DFT (PBE) run on layered LiRhO2 finished: lowest q = 0 optical phonon frequency ν_opt (minus sign if imaginary) = 115.2 cm^-1, direction-averaged optical dielectric constant = 7.433, polarization-averaged long-wavelength refractive index = 2.726
PET-OMAD-S (machine-learned potential) run on purple plague (AuAl2) (Fm-3m) (remark: without LO-TO splitting) finished: top zone-centre optical mode = 260 cm^-1
DFT (LDA) run on VCr (Pm-3m, cubic) (remark: doubtful) finished: mixing enthalpy (reference states: V and Cr, both in space group Im-3m) = -83.50 meV per atom
WC run on ordered Mo0.75W0.25 (Fm-3m, cubic) finished: electronic DOS in a window of about ±0.4 eV centered on the Fermi energy = 0.603 states/eV per atom
Stillinger-Weber (force field) run on cubic ZnSe, (111) in-plane biaxial strain of -1% finished: volume = 22.5 A^3/atom [measured: unstrained ZnSe (F-43m): volume = 22.76 Å³/atom (diffraction)]
DFT (PBEsol) run on zinc blende GaAs (F-43m, cubic) finished: volume = 22.7 A^3/atom [measured: volume = 22.59 Å³/atom (diffraction)]
DFT (PBEsol) run on TaZr2TiN4 (P4/mmm, tetragonal) (remark: without LO-TO splitting) finished: top zone-centre optical mode = 572 cm^-1
PET-OMAD-S (machine-learned potential) run on NbTiMo2 (Fm-3m, cubic) finished: bulk modulus B0 = 180 GPa
optB86b-vdW run on WAlN2 (P3m1, trigonal) (remark: doubtful: it includes the strain energy of another functional's geometry) finished: formation enthalpy = -0.77 eV/atom
DFT (PBEsol) run on CsSn (Cmcm, orthorhombic) finished: lowest q = 0 optical phonon frequency ν_opt (minus sign if imaginary) = 32.57 cm^-1
DFT (PBEsol) run on chalcopyrite Ga0.5Al0.5As finished: me* = 0.07 mₑ
DFT (PBEsol) run on ZrO2 (P42/nmc), +2% biaxial strain in the (001) plane (remark: without LO-TO splitting) finished: top zone-centre optical mode = 629 cm^-1 [measured: unstrained ZrO2 (tetragonal, P42/nmc): highest zone-centre phonon = 648 cm⁻¹ (powder, Raman spectroscopy)]